Computed values

We ran vdW-DF-cx on bcc chromium and found that its G_iso is 134 GPa, its orientation-averaged Young's modulus is 335 GPa, its isotropic Poisson's ratio is 0.253, its elastic stiffness constant C11 is 491 GPa, its elastic stiffness constant C12 is 93.6 GPa and its elastic stiffness constant C13 is 93.6 GPa. When it is measured, the shear modulus is 115 GPa (polycrystal, 298 K), the Young's modulus is 268 GPa, the Poisson's ratio is 0.21 (bcc), the C11 is 350 GPa (bcc, single crystal, 298 K) and the C12 is 67.8 GPa (single crystal, 300 K).
When scheelite lithium gadolinium fluoride is calculated with hybrid DFT (HSE06), the ε_inf is 2.22.
When siderite (iron carbonate) (No. 167) is calculated with HSE06+D3 (remark: D3 may have made this false), the incompressibility is 127 GPa. Experiment gives FeCO3 (R-3c) a bulk modulus of 117 GPa (calcite structure, powder, 300 K, high-pressure XRD).
When berthierite (FeSb2S4) is calculated with AM05, the cell volume per atom is 19.0 Å³/atom. Experiment gives FeSb2S4 (Pnma) a volume of 21.77 Å³/atom (diffraction).
We ran PBE0 on 2MC-Sb5O7I and found that its calculated direct band gap is 4.43 eV. In the lab, it shows an optical gap of 3.3 eV (2MC, single crystal, 298 K, optical absorption edge).
We ran DFT (PBEsol) on TiFe (No. 221) and found that its longitudinal sound velocity is 7.09 km s⁻¹, its S-wave velocity VS is 3.86 km s⁻¹ and its ΘD is 548 K. Experimentally, it has a Debye temperature of 529 K (CsCl type, Mossbauer lattice temperature from 78-295 K slope, bare Fe atom mass assumed, 57Fe Mossbauer recoil-free fraction).
We ran DFT (r2SCAN) on hexagonal lanthanum bromide (No. 176) and found that its calculated direct band gap is 3.57 eV. As measured, it has a band gap of 5.9 eV.
When Cs2PdSe8 (No. 142) is calculated with r2SCANh, the lattice parameter a is 15.195 angstrom and the c-axis length is 13.150 angstrom.
We ran revTPSS on spinel mercury chromium sulfide and found that its cell volume per atom is 19.4 Å³/atom.
When ferric selenite (Fe2(SeO3)3) (No. 176) is calculated with DFT (r2SCAN), the lattice parameter a is 7.930 angstrom and the c-axis length is 7.361 angstrom. Measurements on it find a = 7.872, c = 7.326 Å (single crystal, single-crystal X-ray diffraction).
We ran MS2 on L12 ThRh3 and found that its ΔEf is -0.69 eV/atom. Measurements on it find a formation enthalpy of -321.7 kJ/mol (cubic, 298 K).
We ran BEEF-vdW on cubic strontium fluoride and found that its lattice parameter a is 5.923 angstrom. When it is measured, a = 5.78 Å.
We ran PBE0 on alpha-BaZn2As2 and found that its calculated direct band gap is 1.42 eV.
We ran r2SCAN0 on CaPtO3 (No. 63) and found that its lattice parameter a is 3.101 angstrom, its lattice parameter b is 9.883 angstrom and its c-axis length is 7.286 angstrom. In the lab, it shows a = 3.126, b = 9.92, c = 7.351 Å (diffraction, on the paper's own axes).
When Y2Fe14B (No. 136) is calculated with MS2, the Y spin magnetic moment ms is 0.23 Bohr magnetons, the Fe spin magnetic moment ms is 2.81 Bohr magnetons and the B spin magnetic moment ms is 0.20 Bohr magnetons. Measurements on it find an ordered moment of 1.95 μB (for Fe, 4c site, neutron diffraction).
We ran r2SCAN+D4 on CdCl2-type ferrous chloride and found that its Fe spin magnetic moment ms is 3.54 Bohr magnetons. When it is measured, the ordered moment is 4.4 μB (hexagonal, for Fe, neutron diffraction).
When Ba2YInTe5 (No. 36) is calculated with PBE+D3, the cell volume per atom is 35.2 Å³/atom. Experiment gives it a volume of 35.49 Å³/atom (153 K, diffraction).
We ran vdW-DF-cx on C15 HfZn2 (Fd-3m) and found that its magnetic moment is 0.22 μB/atom.
When slaked lime (Ca(OH)2) (No. 164) is calculated with r2SCAN0, the incompressibility is 37 GPa. As measured, it has a bulk modulus of 33 GPa.
When 3C-silicon carbide (No. 216) is calculated with SCAN, the G_iso is 204 GPa, the orientation-averaged Young's modulus is 471 GPa, the isotropic Poisson's ratio is 0.153, the elastic stiffness constant C11 is 414 GPa, the elastic stiffness constant C12 is 132 GPa and the elastic stiffness constant C13 is 132 GPa. In the lab, it shows a shear modulus of 168 GPa (β, single crystal, unrelaxed, resolved on {111}<110> slip system, from measured elastic constants), a Young's modulus of 400 GPa (β, ceramic), a Poisson's ratio of 0.17 (3C, 298 K, isotropic aggregate average from single-crystal elastic constants), a C11 of 395 GPa and a C12 of 142 GPa (cubic).
We ran r2SCAN with independent particles and HSE06's gap, where absorption reaches 1 per μm on cubic scandia (No. 206) (on the r2SCAN structure) and found that its calculated optical bandgap is 6.26 eV. In the lab, it shows a band gap of 6.0 eV (approximate).
We ran vdW-DF3-opt2 on α-silver orthovanadate and found that its cell volume per atom is 14.4 Å³/atom. Measurements on it find a volume of 14.58 Å³/atom (100 K, diffraction).
We ran vdW-DF3-opt2 on α-manganese(II) sulfate and found that its lattice parameter a is 5.316 angstrom, its lattice parameter b is 8.033 angstrom and its c-axis length is 6.727 angstrom. When it is measured, a = 5.267, b = 8.046, c = 6.848 Å (diffraction, on the paper's own axes).
When TiAu2 (I4/mmm) is calculated with r2SCAN+rVV10, the ΔEf is -0.49 eV/atom.
When Cu3Au-type Pd3Sn is calculated with PBE+D3, the ΔEf is -0.55 eV/atom.
We ran DFT-LDA on thorium oxysulfide (ThOS) (No. 129) and found that its lattice parameter a is 3.915 angstrom and its c-axis length is 6.649 angstrom. As measured, it has a = 3.963, c = 6.747 Å (tetragonal).
We ran B3LYP on orthorhombic perovskite thulium orthoferrite and found that its static dielectric constant ε0 is 31.4.
When copper (Cu) (No. 225) is calculated with HSEsol, the cell volume per atom is 11.5 Å³/atom. Experimentally, it has a volume of 11.81 Å³/atom (diffraction).
We ran OFR2 on pyrite-type manganese ditelluride and found that its lattice parameter a is 6.626 angstrom. As measured, MnTe2 (Pa-3) has a = 6.94 Å (cP12).
We ran revPBE on wurtzite cadmium selenide (No. 186) and found that its ε_inf is 7.51. In experiments on it, the electronic permittivity is 6.2.
We ran r2SCAN+rVV10 on boron nitride (BN) (No. 216) and found that its cell volume per atom is 5.9 Å³/atom. When it is measured, the volume is 5.91 Å³/atom (diffraction).
We ran r2SCAN+D3 on X2-YSO and found that its lattice parameter a is 14.400 angstrom, its lattice parameter b is 6.701 angstrom, its c-axis length is 10.378 angstrom and its beta is 122.22 °. In experiments on it, a = 14.406, b = 6.728, c = 10.421 Å (diffraction, on the paper's own axes).